Simulation summary

Formula & Symmetry & Theory & Remark & Atomic volume [Å³/atom] & measured \\
\hline
tetragonal intermetallic Ti2MoAu & No. 123 & r²SCAN+SOC & - & 16 & - \\
orthorhombic intermetallic MoCoNi2 & No. 63 & DFT-PBEsol & - & 11 & - \\
orthorhombic iron nickel germanide (Fe5Ni6Ge) & No. 71 & DFT-r2SCAN & - & 11 & - \\
monoclinic Ge2Ni3Si2 & No. 8 & PET-OMat-S (machine-learned potential) & - & 14 & - \\
orthorhombic strontium copper oxide (Sr2CuO3) & No. 71 & DFT-PBEsol & - & 14 & volume 14.54 Å³/atom (diffraction) \\
hexagonal magnesium nickel telluride (MgNi2Te3) & No. 182 & HISS & - & 20 & - \\
tetragonal hafnium ruthenium silicide (HfRu2Si2) & No. 139 & PET-OMAD-S (machine-learned potential) & - & 15 & - \\
Ti6RuCu5 & Cmm2 & DFT-r2SCAN & - & 14 & - \\
trigonal strontium aluminum tin oxide (Sr3Al2SnO9) & No. 164 & DFT-PBEsol & - & 12 & - \\
orthorhombic intermetallic Mo2RhNi & No. 47 & PET-OMat-S (machine-learned potential) & - & 14 & - \\
monoclinic AsGa3In3P5 & No. 6 & r²SCANh & - & 24 & - \\
orthorhombic intermetallic Au3Cu5 & No. 65 & DFT-r2SCAN & - & 14 & - \\
rhombohedral intermetallic Cs2Rb2HgBi2 & No. 166 & DFT-PBEsol & - & 53 & - \\
tetragonal intermetallic Ti8TaWCo6 & No. 139 & DFT-r2SCAN & - & 14 & - \\
Cu5NiAl6 & P2/m & MACE-MPA-0 (machine-learned potential) & doubtful: it relaxed to a cell whose proportions differ from the given one's by over 8% & 13 & - \\
tetragonal intermetallic HfZrSn & No. 129 & DFT-PBEsol & - & 22 & - \\
Heusler InNi2Zr & - & PET-MAD-S 1.6 (machine-learned potential) & - & 15 & - \\
monoclinic GaIn3SSe2Te & No. 10 & rev-vdW-DF2 & - & 29 & - \\
orthorhombic intermetallic AgPdPb8 & No. 21 & EAM (force field) & - & 29 & - \\
tetragonal GeO8SiZn4 & No. 82 & rigid-ion Morse (force field) & - & 12 & - \\
rock-salt AmP & - & DFT-r2SCAN & - & 24 & volume 23.29 Å³/atom (diffraction) \\
monoclinic indium gallium telluride (In2GaTe3) & No. 12 & DFT (LDA) & - & 27 & - \\
monoclinic Al5As2N3 & No. 5 & DFT-HSE06 & - & 14 & - \\
trigonal scandium silver telluride (ScAgTe2) & No. 164 & SCAN+rVV10 & - & 26 & - \\
FeCo5Pd2 & P3m1 & DFT-PBEsol & - & 12 & - \\
hexagonal GeHf3Si2Zr3 & No. 189 & DFT-PBEsol & - & 19 & - \\
tetragonal intermetallic TiCoCu2 & No. 123 & DFT-PBEsol & - & 12 & - \\
BaMgSnAs2 & Cmc21 & PET-OMat-S (machine-learned potential) & - & 29 & - \\
cubic intermetallic La2RuPd & No. 225 & DFT-PBEsol & - & 22 & - \\
tetragonal intermetallic Au5CuBi4 & No. 79 & DFT-r2SCAN & - & 23 & - \\
orthorhombic intermetallic Hf5ScAu8 & No. 38 & DFT-PBEsol & - & 19 & - \\
monoclinic zirconium molybdenum selenide (ZrMoSe4) & No. 8 & rVV10 & - & 23 & - \\